Calculated properties

Q: What does DFT-LDA give for a 2D form of NiClBr in R3m (1-layer slab)?
A: The maximum site-projected spin moment is 1.318 μ_B.

As measured, Sr2FeO3Cl (P4/nmm) has an ordered moment of 3.929 μB (for Fe, 4 K, neutron powder diffraction).
Task: estimate the DFT (PBEsol) result for Sr2FeO3Cl in P4/nmm.
Answer: maximum site-projected spin moment 3.495 μ_B

Task: estimate the vdW-DF-cx result for a 2D form of VNbSe4 in P2/m (2 layers thick).
Answer: maximum site-projected spin moment 1.067 μ_B

In experiments on CrBr3 (R-3), the ordered moment is 2.83 μB (rhombohedral BiI3 type, for Cr, polarized neutron diffraction).
Task: estimate the HSEsol result for rhombohedral chromium tribromide.
Answer: maximum site-projected spin moment 3.114 μ_B

In experiments on BiFeO3 (R3c), the ordered moment is 3.8 μB (for Fe, approximate).
Task: estimate the r2SCAN meta-GGA result for rhombohedral bismuth ferrite in R3c.
Answer: maximum site-projected spin moment 3.955 μ_B

Experimentally, CrSiTe3 (R-3) has an ordered moment of 2.8 μB (rhombohedral van der Waals layered, single crystal, for Cr, 2 K, isothermal magnetization).
Q: What does DFT (PBE) give for chromium silicon telluride (CrSiTe3) in R-3?
A: The maximum site-projected spin moment is 2.822 μ_B.

Q: What does DFT (PBEsol) give for a neutral Hf vacancy in HfZrO4 in P21/m (24-atom cell) (remark: doubtful)?
A: The maximum site-projected spin moment is 0.897 μ_B.

Task: estimate the HSE06 hybrid DFT result for Cu2FeSnSe4 in I-42m.
Answer: maximum site-projected spin moment 3.444 μ_B

Task: estimate the DFT (PBEsol) result for Na2Mn2AsSb in P4mm.
Answer: maximum site-projected spin moment 3.443 μ_B

Experiment gives FeTaO4 (P42/mnm) an ordered moment of 2.96 μB (for Fe, 77 K).
Task: estimate the DFT (PBE) result for iron(III) tantalate (FeTaO4) in Cmcm.
Answer: maximum site-projected spin moment 4.028 μ_B

Q: What does revTPSS give for H4MnO2Cl2 in C2/m (remark: not the ground state)?
A: The maximum site-projected spin moment is 4.464 μ_B.

Q: What does revPBE give for a 2D form of chromium(III) chloride (CrCl3)?
A: The maximum site-projected spin moment is 2.740 μ_B.

Experimentally, CuSe2O5 (monoclinic, C2/c) has an ordered moment of 0.52 μB (single crystal, for Cu, 6 K, single-crystal neutron diffraction).
Task: estimate the r2SCAN+rVV10 result for copper diselenite (CuSe2O5) in P-1.
Answer: maximum site-projected spin moment 0.620 μ_B

Experimentally, K2ReCl6 (Fm-3m) has an ordered moment of 2.6 μB (for Re, 4.2 K).
Task: estimate the DFT (PBE) result for antifluorite potassium hexachlororhenate in Fm-3m (remark: not the ground state; doubtful).
Answer: maximum site-projected spin moment 2.199 μ_B

Task: estimate the SCAN result for a neutral W-site vacancy (VW) (site 3 of 3) in W3MoS7Se in P3m1 (48-atom supercell).
Answer: maximum site-projected spin moment 0.025 μ_B

Task: estimate the rev-vdW-DF2 result for a 2D form of NiTiO2Br2 in Pmm2 (2 layers thick).
Answer: maximum site-projected spin moment 1.429 μ_B

Q: What does DFT (PBEsol) give for a neutral Ga vacancy in a sheet of InGaSe2 (48-atom cell)?
A: The maximum site-projected spin moment is 0.091 μ_B.

Q: What does DFT-LDA give for Li6VCl8 in Fm-3m?
A: The maximum site-projected spin moment is 2.533 μ_B.

Task: estimate the HSE06 hybrid DFT result for LaCrAsS in P4/nmm.
Answer: maximum site-projected spin moment 3.366 μ_B

Task: estimate the r2SCAN meta-GGA result for the (010) facet of LiCoF4 in P2_1/c (thickness t = 7.2 Å) (remark: not the ground state).
Answer: maximum site-projected spin moment 2.929 μ_B

Q: What does DFT (PBEsol) give for schafarzikite-type NiSb2O4 (remark: not the ground state)?
A: The maximum site-projected spin moment is 1.524 μ_B.

Q: What does DFT (PBEsol) give for a neutral Al vacancy in AlH3 in Fd-3m (64-atom cell)?
A: The maximum site-projected spin moment is 0.038 μ_B.

Q: What does r2SCAN meta-GGA give for Na2LiNi3O6 in P-1?
A: The maximum site-projected spin moment is 0.851 μ_B.

Task: estimate the RPBE result for KVH3 in Pm-3m.
Answer: maximum site-projected spin moment 2.540 μ_B